{"compound": "Nb3Al2C", "space_group": "P4_132, no. 213", "system": "point defect Mn_Nb, 1-in-12 replacement", "method": "r2SCAN", "lattice constant a [Å]": 7.062, "mean distance from the doped site to its 2 nearest neighbours [Å]": 2.094, "change in volume per atom [%]": -1.267}
{"compound": "PtGeTe", "space_group": "P2_13, no. 198", "method": "r2SCAN", "lattice constant a [Å]": 6.296}
{"compound": "CaGa4O7", "space_group": "C2/c", "system": "Ti substituting for Ga (site 2 of 2), 1 in 8", "method": "r2SCAN", "lattice constant a [Å]": 13.18, "lattice constant b [Å]": 9.138, "lattice constant c [Å]": 5.671, "mean distance from the doped site to its 4 nearest neighbours [Å]": 1.906, "change in volume per atom [%]": 1.538}
{"compound": "PdNi2S4", "space_group": "I4_1/amd, no. 141", "method": "PBEsol", "lattice constant a [Å]": 6.744, "lattice constant c [Å]": 9.535}
{"compound": "AgInTe2", "space_group": "I-42d, no. 122", "system": "point defect I_Te, 1-in-16 replacement", "method": "r2SCAN", "lattice constant a [Å]": 6.574, "lattice constant c [Å]": 12.87, "mean distance from the doped site to its 4 nearest neighbours [Å]": 3.063, "change in volume per atom [%]": 1.732}
{"compound": "wurtzite BeO", "system": "point defect P_O, x_P = 2.78%", "method": "r2SCAN", "lattice constant a [Å]": 2.716, "lattice constant c [Å]": 4.425, "mean distance from the doped site to its 4 nearest neighbours [Å]": 1.971, "change in volume per atom [%]": 3.164}
{"compound": "Hg2ZnSeTe2", "space_group": "Cm, no. 8", "method": "r2SCAN", "lattice constant a [Å]": 14.67, "lattice constant b [Å]": 4.446, "lattice constant c [Å]": 6.299, "density [g/cm³]": 7.144, "mean distance to the nearest neighbour [Å]": 2.602, "β of the conventional cell [°]": 115.1}
{"compound": "TiNbZnSn", "space_group": "Pmmm", "method": "r2SCAN", "lattice constant a [Å]": 3.962, "lattice constant b [Å]": 4.055, "lattice constant c [Å]": 4.307}
{"compound": "RhPd4Cu5", "space_group": "P4/mmm, no. 123", "method": "r2SCAN", "lattice constant a [Å]": 2.985, "lattice constant c [Å]": 14.76}
{"compound": "SO3", "space_group": "P2_1/c, no. 14", "system": "point defect Te_S, 1-in-8 replacement", "method": "r2SCAN+D3(BJ)", "lattice constant a [Å]": 6.101, "lattice constant b [Å]": 4.120, "lattice constant c [Å]": 9.019, "mean distance from the doped site to its 2 nearest neighbours [Å]": 1.761, "change in volume per atom [%]": 2.469}
{"compound": "L12 TiRh3", "system": "point defect Cu_Rh, x_Cu = 8.33%", "method": "r2SCAN", "lattice constant a [Å]": 3.811, "mean distance from the doped site to its 12 nearest neighbours [Å]": 2.690, "change in volume per atom [%]": -0.783}
{"compound": "CdHgSeTe", "space_group": "P2, no. 3", "system": "point defect Al_Cd (next to 1 Se and 3 Te), 1-in-6 replacement", "method": "r2SCAN", "lattice constant a [Å]": 7.641, "lattice constant b [Å]": 4.364, "lattice constant c [Å]": 10.19, "mean distance from the doped site to its 4 nearest neighbours [Å]": 2.615, "change in volume per atom [%]": -1.008}
{"compound": "CdAt2", "space_group": "C2/m", "method": "rVV10", "lattice constant a [Å]": 7.653, "lattice constant b [Å]": 4.426, "lattice constant c [Å]": 7.493}
{"compound": "Sc4AsSe4", "space_group": "I4/m, no. 87", "method": "r2SCAN", "lattice constant a [Å]": 8.599, "lattice constant c [Å]": 5.485, "density [g/cm³]": 4.673, "mean distance to the nearest neighbour [Å]": 2.659, "shortest distance between two atoms [Å]": 2.616}
{"compound": "Sc2Mn3Al", "space_group": "R-3m", "system": "Mg substituting for Sc, 1 in 8", "method": "r2SCAN", "lattice constant a [Å]": 4.859, "lattice constant c [Å]": 12.71, "mean distance from the doped site to its 16 nearest neighbours [Å]": 2.944, "change in volume per atom [%]": -0.559}
{"compound": "Tl2CrFeF6", "space_group": "I4/mmm, no. 139", "method": "PBEsol", "lattice constant a [Å]": 5.790, "lattice constant c [Å]": 8.879}
{"compound": "LiSrBi", "space_group": "P4/nmm, no. 129", "method": "HSE06", "lattice constant a [Å]": 4.825, "lattice constant c [Å]": 7.541, "density [g/cm³]": 5.741, "mean distance to the nearest neighbour [Å]": 3.096, "mean distance from Bi to its 4 nearest neighbours [Å]": 2.940}
{"compound": "Ru7IrSi8", "space_group": "Fmmm", "method": "r2SCAN", "lattice constant a [Å]": 5.843, "lattice constant b [Å]": 8.257, "lattice constant c [Å]": 16.55}
{"compound": "Ca2BiO4", "space_group": "I4_1/amd, no. 141", "system": "point defect Mo_Bi, 1-in-4 replacement", "method": "r2SCAN", "lattice constant a [Å]": 6.757, "lattice constant c [Å]": 9.637, "mean distance from the doped site to its 4 nearest neighbours [Å]": 1.783, "change in volume per atom [%]": 1.005}
{"compound": "FeNi2", "space_group": "P-3m1, no. 164", "method": "PBEsol", "lattice constant a [Å]": 2.466, "lattice constant c [Å]": 6.062}
{"compound": "Zn3In2Ge3N8", "space_group": "Cmm2", "system": "O substituting for N (next to 1 In and 3 Zn), 1 in 16", "method": "r2SCAN", "lattice constant a [Å]": 6.552, "lattice constant b [Å]": 6.580, "lattice constant c [Å]": 9.390, "mean distance from the doped site to its 4 nearest neighbours [Å]": 2.054, "change in volume per atom [%]": 0.507}
{"compound": "orthorhombic AgAlO2", "system": "point defect Ru_Ag, 1-in-8 replacement", "method": "r2SCAN", "lattice constant a [Å]": 5.373, "lattice constant b [Å]": 6.948, "lattice constant c [Å]": 5.439, "mean distance from the doped site to its 4 nearest neighbours [Å]": 2.338, "change in volume per atom [%]": -0.308}
{"compound": "YbPd3", "space_group": "Pm-3m", "method": "r2SCAN", "remark": "doubtful", "lattice constant a [Å]": 4.078, "mean distance to the nearest neighbour [Å]": 2.883, "mean distance from Pd to its 12 nearest neighbours [Å]": 2.883, "measured": "a = 4.085 Å (diffraction)"}
{"compound": "HfTaAl4", "space_group": "F-43m, no. 216", "system": "point defect Ti_Hf, 1-in-4 replacement", "method": "r2SCAN", "lattice constant a [Å]": 7.282, "mean distance from the doped site to its 16 nearest neighbours [Å]": 3.039, "change in volume per atom [%]": -0.938}